Simulation summary

Calculations on rutile zinc difluoride with PBE+U yield an electron effective mass of 0.44 electron masses. With PBEsol, we obtain for CdZnW₂O₈ in P2 (remark: doubtful) a hole mass (harmonic mean over directions) of 1.069 m_e. With LDA, we obtain for Zn₂HfO₄ in Fd3̄m (remark: doubtful: it includes the strain energy of another functional's geometry) a formation energy of -2.47 eV per atom. Calculations on AgPdSn in I4/mmm with PET-OMat-S (machine-learned potential) yield a bulk modulus of 91 GPa. Calculations on a nanosheet of In₂SeS with r2SCAN+D3(BJ) (remark: doubtful) yield an ionization energy of 6.53 eV. Experiment gives unstrained KHF2 (I4/mcm) a density of 2.37 g/cm³. Experiment gives unstrained KHF2 (tetragonal, I4/mcm) a = 5.67, c = 6.81 Å. Calculations on α-KHF2 in I4/mcm (+0.75% uniaxial strain along [100]) with PBE yield a lattice constant c of 6.900 Å, a density of 2.271 g/cm³, a mean distance to the nearest neighbour of 1.565 Å, a shortest distance from H to its first shell of neighbours of 1.152 Å, a longest distance from H to its first shell of neighbours of 1.152 Å and a mean transverse strain of -0.218 %. Calculations on RuCuGa₄ in Pmmm with r2SCAN yield a density of states within about 0.2 eV of the Fermi level of 0.328 states/eV per atom. Calculations on Zr₂SiGe in Pmn2₁ (-3% equibiaxial strain in (001), other strain components zero) with PET-OMat-S (machine-learned potential) yield an energy relative to the unstrained cell of 34.21 meV/atom and a mean in-plane stress, positive in tension of -10.66 GPa. With PET-OMat-S (machine-learned potential), we obtain for ScIn₂GaN₄ in Cmmm (ε_[001] = +0.75%, uniaxial) an energy relative to the unstrained cell of 0.376 meV/atom and a uniaxial stress, positive in tension of 1.349 GPa. Calculations on Li2AuGa in F-43m with r2SCAN+rVV10 yield a density of states within about 0.2 eV of the Fermi level of 0.280 states/eV per atom and a mean Fermi velocity of 10.92 10⁵ m/s. Calculations on Li₂AgNbO₄ in P6̄m2 with r2SCAN yield a density of states within about 0.2 eV of the Fermi level of 0.182 states/eV per atom. With PET-OMat-S (machine-learned potential), we obtain for In₂Ga₂As₃Sb in P3m1 a formation energy of -0.18 eV per atom. In the lab, unstrained ZrCo6Ge6 (P6/mmm) shows a volume of 13.32 Å³/atom (diffraction). Calculations on ZrCo₆Ge₆ in P6/mmm ((112̄0) plane strained biaxially by -0.8%) with LDA yield a volume of 12.3 Å³ per atom. With GFN1-xTB (tight binding), we obtain for Ti2C in Fd-3m a volume of 12.7 Å³ per atom. With MACE-MPA-0 (machine-learned potential), we obtain for Pt₄GeSi in P6̄ a formation energy of -0.49 eV per atom. Experimentally, Mg2Sn (Fm-3m) has a = 6.75 Å (300 K) and a density of 3.53 g/cm³ (298 K). With PBE, we obtain for antifluorite magnesium stannide in Fm3̄m a lattice constant a of 6.810 Å, a density of 3.518 g/cm³, a mean distance to the nearest neighbour of 2.949 Å, a shortest distance from Mg to its first shell of neighbours of 2.949 Å and a longest distance from Mg to its first shell of neighbours of 2.949 Å.